With DFT (PBEsol), we obtain for Fe4CoNi15 (space group P4/mmm) (-1% uniaxial strain along [110]) a N(E) within ~0.4 eV of EF of 0.990 states/eV per atom, a spin polarisation near the Fermi level of -63.85 %, a max. atomic spin moment ms of 2.862 μ_B, a ΔE vs. the undeformed cell of 0.920 meV per atom and a uniaxial stress (tension positive) of -3.118 GPa.

With DFT (PBEsol), we obtain for SrC2-II (space group C2/c) a mean Sr-site bond distance (CN = 10) of 2.931 angstrom.

Calculations on C10H4Cl2N2S (space group P-1, No. 2) (6 GPa) with HSE06+D3 yield a V/N of 10.2 Å³ per atom. As measured, C10H4Cl2N2S (P-1) at ambient pressure has a volume of 13.25 Å³/atom (299 K, diffraction).

Calculations on CrV2WN4 (space group P-6m2) (-3% uniaxial strain along [0001]) with PBEsol+DMFT yield a largest persistent d-electron local moment in the paramagnet of 0.475 μ_B, a maximum equal-time d-shell moment of 1.946 μ_B and a mass enhancement m*/m of 1.322.